{"formula": "InGeSbS", "sg": "#156", "case": "at the lattice parameters of InGeAsS", "xc": "CAM-B3LYP", "calculated energy gap [eV]": 3.19}
{"formula": "NbVMoO8", "sg": "Cm", "xc": "PBEsol+U", "me* [mₑ]": 1.10}
{"formula": "ordered Sc0.5Ga0.5N", "sg": "#38", "xc": "DFT (r2SCAN)", "lowest optical phonon frequency at Γ (imaginary shown as negative) [1/cm]": -47.90}
{"formula": "BiTlO4", "sg": "#65", "xc": "DFT (PBEsol)", "remark": "doubtful: the cells may differ in a second way, such as a distortion that only some of them made, so their differences needn't come from the stated change", "cell volume per atom [Å^3/atom]": 14.4}
{"formula": "MgNiO2", "sg": "P4/mmm", "xc": "PET-OMat-S (machine-learned potential)", "cell volume per atom [Å^3/atom]": 9.5}
{"formula": "AgK2Sb", "sg": "#63", "xc": "r²SCAN+D4", "mean electronic dielectric constant ε∞": 6.490, "n∞ (orientational average)": 2.548}
{"formula": "RbFeF6", "sg": "R-3m", "case": "on the lattice of RbRuF6", "xc": "DFT (PBEsol)", "lowest optical phonon frequency at Γ (imaginary shown as negative) [1/cm]": 11.51}
{"formula": "InZnHf2", "sg": "#123", "xc": "optB88-vdW", "ΔEf [eV atom⁻¹]": -0.15}
{"formula": "Zn2CaO3", "sg": "#186", "xc": "DFT (PBEsol)", "calculated Eg^dir [eV]": 1.266}
{"formula": "ordered ZnS0.5Te0.5", "sg": "#160", "case": "+1% equibiaxial strain in (10-10)", "xc": "DFT (r2SCAN)", "cell volume per atom [Å^3/atom]": 24.2}
{"formula": "K2InH5", "sg": "P4/mmm", "xc": "PET-MAD-S 1.6+D3(BJ) (machine-learned potential)", "c44 [GPa]": 10.65, "VRH Poisson's ratio": 0.237, "isotropic aggregate VP [km s⁻¹]": 3.498, "aggregate shear-wave velocity VS [km s⁻¹]": 2.054, "Debye temperature ΘD from the average sound velocity [K]": 262.7}
{"formula": "scheelite-type LuVO4", "sg": "I41/a", "case": "+1% biaxial strain in the (110) plane, other dimensions held", "experiment": "unstrained LuVO4 (I41/amd): band gap 3.79 eV (normal-incidence reflectance maximum)", "xc": "DFT (PBEsol)", "calculated energy gap [eV]": 2.52}
{"formula": "Ir3Fe", "sg": "#123", "case": "+0.75% equibiaxial strain in (001)", "xc": "DFT (LDA)", "near-Fermi-level density of states (DOS, window half-width ≈ 0.4 eV) [states/eV per atom]": 1.156, "largest local magnetic moment (spin contribution) [μ_B]": 1.779}
{"formula": "ordered Sr0.25Ba0.75S", "sg": "#65", "xc": "DFT (r2SCAN)", "ρ [g/cc]": 4.104, "mean NN distance [Å]": 3.138, "unit cell dimension a [Å]": 8.961, "b-axis lattice constant [Å]": 12.66, "c [Å]": 4.477, "average distance from the Ba site to its 6 nearest neighbors [Å]": 3.186}
{"formula": "K5H4F", "sg": "R-3m", "case": "+3.6% shear strain between [0001] and [11-20]", "xc": "mTASK", "calculated energy gap [eV]": 8.87}
{"formula": "MoSnO2", "sg": "C2/m", "xc": "hybrid DFT (HSE06)", "near-Fermi-level density of states (DOS, window half-width ≈ 0.4 eV) [states/eV per atom]": 0.200, "largest local magnetic moment (spin contribution) [μ_B]": 1.863}